cotunnite-type CaH2 (Pnma): calculated and measured properties

Cohesive energy: experiment: 2.75 eV per atom | calculated: diffusion Monte Carlo on cohesion (with LDA's fixed nodes) 2.84 eV/atom; PBE 2.71 eV/atom; r²SCAN 2.92 eV/atom; AFQMC, on the r2SCAN structure 2.81 eV/atom; the RPA on formation and cohesion (on r2SCAN's orbitals) 2.71 eV/atom; r2SCAN+rVV10 2.99 eV/atom; RPA, on the r2SCAN structure 2.71 eV/atom; diffusion Monte Carlo, on the r2SCAN structure 2.8 eV/atom
Volume: experiment: 12.25 Å³/atom (150 K, diffraction) | calculated: TPSS 11.63 Å³/atom; MACE-MPA-0 (a learned potential that was trained on PBE), at its own relaxed structure and not DFT's 12.02 Å³/atom; PBE 11.88 Å³/atom; PBEsol+D3 11.08 Å³/atom; B3LYP 12.07 Å³/atom; vdW-DF-C09 11.49 Å³/atom; vdW-DF-cx 11.56 Å³/atom; HSE06 11.84 Å³/atom; r2SCAN0 11.79 Å³/atom; PBE+D3 11.35 Å³/atom; r²SCAN 11.84 Å³/atom; LDA 10.94 Å³/atom; PBE0 11.84 Å³/atom; revPBE+D3 11.24 Å³/atom
Density: experiment: 1.9 g/cm³ (298 K); 1.902 g/cm³ (298 K) | calculated: optB86b-vdW 2.01 g/cm³; r2SCAN+rVV10 2 g/cm³; r2SCANh 1.98 g/cm³; PBE 1.961 g/cm³; r²SCAN 1.98 g/cm³; PBEsol 2.04 g/cm³; HSE06 1.961 g/cm³